r2SCAN+rVV10 gives rocksalt Ga₀.₇₅Sc₀.₂₅N with O on 12.5% of the anion sites and compensating vacancies on 4.17% of the cation sites (no applied stress, one SQS realization with cell contents Ga₃₄Sc₁₂N₄₂O₆) (remark: not checked against measurements) a lattice constant a of 4.288 Å.

r2SCAN+rVV10 predicts that LaScO₃ in its perovskite form ((110) layer biaxially strained by 0%, P-1 space group, pseudocubic a axis no longer than b) (remark: not checked against measurements) has a lattice constant a of 4.036 Å, a lattice constant b of 4.044 Å, a lattice constant c of 4.041 Å, a volume per formula unit of 65.97 Å³, a mean bond angle at the anions that join octahedra of 148.8 degrees and a largest deviation of a cell angle from 90° of 0.5 degrees.

r2SCAN gives wurtzite-type Al₀.₆₇Sc₀.₃₃N with yttrium substituted on 8.33% of the cation sites (no applied stress, one SQS realization with cell contents Al₂₈Sc₁₆Y₄N₄₈) (remark: not checked against measurements) a lattice constant a of 3.329 Å and a lattice constant c of 5.043 Å.

r2SCAN predicts that polar o-ZrO₂ with 12.5% of the cations replaced by Ti ((001) film, ε_xx = ε_yy = 0%, single SQS cell (Zr₂₈Ti₄O₆₄)) (remark: not checked against measurements) has a lattice constant a of 5.295 Å, a lattice constant b of 5.030 Å and a lattice constant c of 5.074 Å.

LDA gives layered hexagonal (held flat) GaN with Mg on 12.5% of the cation sites and Hf on 12.5% of the cation sites (stress-free, one quasi-random Ga36Mg6Hf6N48 cell) (remark: not checked against measurements) a lattice constant a of 3.369 Å and a lattice constant c of 4.578 Å.

PBEsol predicts that γ-Ni₃Mo (cell chosen so that a < b) has a lattice constant a of 4.1782 Å, a lattice constant b of 4.9678 Å and a lattice constant c of 4.4061 Å. When it is measured, a = 5.06 Å (oP8, on the paper's own axes).

PBEsol gives wz-AlN:Ca,Si with 8.33% Ca and 8.33% Si as percentages of all cation sites ((0001) film, ε_xx = ε_yy = +2%, single SQS cell (Al₄₀Ca₄Si₄N₄₈)) (remark: not checked against measurements) a lattice constant a of 3.212 Å and a lattice constant c of 4.965 Å.

PBEsol gives Y-substituted AlN in the layered hexagonal phase, kept flat, with Y at 33.3% cation-site occupancy (no applied stress, one SQS realization with cell contents Al₃₂Y₁₆N₄₈) (remark: not checked against measurements) a lattice constant a of 3.529 Å and a lattice constant c of 4.517 Å.

r2SCAN+rVV10 gives a 180° ferroelectric domain wall lying in the (11-20) plane of wurtzite Ga₀.₇₅₀Sc₀.₂₅₀N (armchair 180° wall, one random site decoration, 240 sites) a lattice constant a (of a single domain) of 3.264 Å and a lattice constant c (of a single domain) of 5.208 Å.

r2SCAN gives La-substituted AlN in the layered hexagonal phase, kept flat, with La at 16.7% cation-site occupancy (epitaxially strained to the (0001) plane of the wurtzite phase at +3% biaxial strain, single Al₄₀La₈N₄₈ SQS) (remark: not checked against measurements) a lattice constant a of 3.348 Å and a lattice constant c of 4.803 Å.

r2SCAN gives wurtzite-type GaN with boron substituted on 2.08% of the cation sites (no applied stress, one SQS realization with cell contents Ga₄₇BN₄₈) (remark: not checked against measurements) a lattice constant a of 3.171 Å and a lattice constant c of 5.164 Å.

PBEsol gives SnCuLi₂ (space group F-43m) a lattice constant a of 6.211 Å. In experiments on it, a = 6.282 Å (diffraction).

LDA gives wz-AlN:Sr,Zr with 12.5% Sr and 12.5% Zr as percentages of all cation sites (no applied stress, one SQS realization with cell contents Al₃₆Sr₆Zr₆N₄₈) (remark: not checked against measurements) a lattice constant a of 3.256 Å and a lattice constant c of 5.118 Å.

r2SCAN gives vacancy-compensated Sr-doped Pca2₁ Hf₀.₅Zr₀.₅O₂, Sr on 6.25% of cation sites and vacancies on 3.12% of O sites ((001) film, ε_xx = ε_yy = 0%, single SQS cell (Hf₁₅Zr₁₅Sr₂O₆₂)) (remark: not checked against measurements) a lattice constant a of 5.290 Å, a lattice constant b of 5.058 Å and a lattice constant c of 5.128 Å.

r2SCAN gives Gd-substituted AlN in the layered hexagonal phase, kept flat, with Gd at 16.7% cation-site occupancy (epitaxially strained to the (0001) plane of the wurtzite phase at -3% biaxial strain, single Al₄₀Gd₈N₄₈ SQS) (remark: not checked against measurements) a lattice constant a of 3.135 Å and a lattice constant c of 5.792 Å.

r2SCAN+rVV10 predicts that rutile-type TiO₂ with 1 Zr substituted for Ti per 8 formula units ((110) film at +2% biaxial strain, space group Cm, the ideal rutile cell's axes a ≤ b) (remark: not checked against measurements; for one orientation of the dopants; its symmetry isn't settled) has a lattice constant a of 4.648 Å, a lattice constant b of 4.648 Å, a lattice constant c of 3.052 Å, a volume per formula unit of 32.94 Å³ and a largest deviation of a cell angle from 90° of 2.4 degrees.